MnP<sub>2</sub>FeO<sub>6</sub> (space group R3), (0001)-plane biaxial strain: -0.5% / DFT (PBE) / maximum site-projected spin moment 3.905 μ_B / strain energy E<sub>s</sub> 0.229 meV per atom / average of the two in-plane principal stresses (tension taken as positive) -0.499 GPa
spinel Cr<sub>2</sub>FeS<sub>4</sub> (space group Fd-3m), (001)-plane biaxial strain: -1.5% / DFT (r2SCAN) (remark: not the ground state) / maximum site-projected spin moment 3.396 μ_B [experiment: Cr2FeS4 (Fd-3m): ordered moment 4.2 μB (for Fe, at 4.2 K, by neutron diffraction, on a powder)]
EuNa<sub>2</sub>CP<sub>2</sub> (space group P2<sub>1</sub>/c) / PBE+U / maximum site-projected spin moment 6.700 μ_B
SnNiP<sub>2</sub>O<sub>8</sub> (space group Pmc2<sub>1</sub>) / PBE+U / maximum site-projected spin moment 1.830 μ_B
Cs2MnNiI6 (space group P-3m1), -3.6% uniaxial strain along [1-100], other dimensions held / DFT (PBE) / maximum site-projected spin moment 4.292 μ_B / strain energy E<sub>s</sub> 3.387 meV per atom / applied uniaxial stress (σ > 0 for tension) -0.767 GPa
Fe1 Hf1 O6 Sr2 (space group Fm-3m), FM spin arrangement / HSEsol / maximum site-projected spin moment 1.730 μ_B
CrAgS<sub>2</sub> (space group C2/m), (001)-plane biaxial strain: -2.4% / AM05 / maximum site-projected spin moment 2.491 μ_B [experiment: unstrained CrAgS2 (R3m): ordered moment 2.66 μB (for Cr, 1.5 K, neutron powder diffraction)]
Rb3ScV2O8 (space group P-3m1) / DFT (r2SCAN) / maximum site-projected spin moment 0.000 μ_B